wurtzite cadmium selenide, uniaxial strain ε = +2.4% along [1-100]
functional: DFT-HSE06
mean lateral strain ε<sub>lat</sub>: -0.827 %

Mg<sub>2</sub>Mn<sub>2</sub>S<sub>3</sub>Se (Cm, No. 8), uniaxial strain ε = +3% along [001]
functional: DFT-r2SCAN
reciprocal of the direction-averaged inverse hole effective mass: 0.983 m_e
maximum local spin moment: 4.362 Bohr magnetons
strain energy: 4.219 meV/atom
uniaxial stress (+ tensile, − compressive): 2.016 GPa

NbPt6Sn (P4/mmm)
functional: DFT-HSE06
formation energy per atom: -0.65 eV atom⁻¹

MgSc<sub>2</sub>Rh (P4/mmm, No. 123)
functional: DFT-PBEsol
formation energy per atom: -0.51 eV atom⁻¹

C16H20S2 (P-1)
functional: DFT (LDA)
computed bandgap energy: 2.42 eV

CdZn4SSe4 (I-4m2)
functional: DFT-HSE06
computed bandgap energy: 2.31 eV

TaMoFe<sub>4</sub> (P-3m1, No. 164), -1.2% (0001) biaxial strain
functional: DFT-PBEsol
remark: doubtful
magnetic moment: 0.32 Bohr magnetons per atom

AgAlS2 (R3m)
functional: DFT (LDA)
average electron effective mass: 0.33 m_e

Ba<sub>2</sub>Zn<sub>2</sub>Sn (C2/c, No. 15)
functional: SevenNet-0 (machine-learned potential)
formation energy per atom: -0.45 eV atom⁻¹

Zr<sub>2</sub>MoAu (P4/mmm, No. 123)
functional: DFT-PBEsol
formation energy per atom: -0.37 eV atom⁻¹

Nb<sub>3</sub>W<sub>4</sub>Mo (P4/mmm, No. 123), uniaxial strain ε = -2% along [110]
functional: DFT-r2SCAN
mean lateral strain ε<sub>lat</sub>: 0.719 %

Mn<sub>5</sub>Pt (P-62m, No. 189)
functional: optB88-vdW
V/N: 11.5 Å³/atom

P (R-3m), -1.2% uniaxial strain along [0001]
functional: PET-OMAD-S+D3(BJ) (machine-learned potential)
V/N: 19.1 Å³/atom
measured: unstrained P (Cmce): volume = 19.03 Å³/atom (293 K, diffraction)

MgAlInHfO6 (R3)
functional: DFT-PBEsol
reciprocal of the direction-averaged inverse hole effective mass: 2.930 m_e

ZrPt<sub>6</sub>Ag (Amm2, No. 38)
functional: SevenNet-l3i5 (machine-learned potential)
formation energy per atom: -0.54 eV atom⁻¹

CoNi (Pm-3m, No. 221)
functional: DFT-PBEsol
magnetic moment: 1.13 Bohr magnetons per atom
measured: Co0.5Ni0.5 (alloy, fcc, Fm-3m): saturation moment per atom = 1.173 μB (298 K)